Formula	Space group	Method	Remark	Enthalpy of formation [eV per atom]	experiment
rhombohedral Br2 Ca1 Hg1	R3̄m	rev-vdW-DF2	doubtful: it includes the strain energy of another functional's geometry	-1.7	-
monoclinic Cr1 S5 Se1 Ta2	Cm	r2SCAN+D3(BJ)	-	-1.1	-
orthorhombic Au3 Sc3 Sn1 Zn2	Amm2	vdW-DF3-opt2	doubtful: it includes the strain energy of another functional's geometry	-0.7	-
cubic Rh1 Sb1 Y1	F4̄3m	AM05	doubtful: it includes the strain energy of another functional's geometry	-0.9	-
rhombohedral ordered In₀.₂Al₀.₈P₀.₆Sb₀.₄	R3m	SOGGA	doubtful: it includes the strain energy of another functional's geometry	-0.2	-
tetragonal Ga2 Li1 Sc2	P4/mbm	r2SCAN+rVV10	-	-0.5	-
monoclinic Ni6 Pd3 Pt1	Pm	DFT-HSE06	doubtful: it includes the strain energy of another functional's geometry	-0.2	-
monoclinic Al6 Au1 Hf2 Ni2 Pt3 Zr4	Cm	r2SCAN+rVV10	-	-0.9	-
orthorhombic Br2 Cl2 Mn1 Na2	Pmm2	DFT-r2SCAN	-	-1.8	-
Au6GeBi2	P-3m1	DFT (LDA)	doubtful: it includes the strain energy of another functional's geometry	0.0	-
monoclinic Ag1 As2	P2₁/c	DFT-HSE06	doubtful: it includes the strain energy of another functional's geometry	0.0	-
tetragonal samarium oxybromide	P4/nmm	DFT-r2SCAN	-	-3.0	formation enthalpy = -941.3 kJ/mol (with estimated heat capacities, at 298 K, by Knudsen effusion)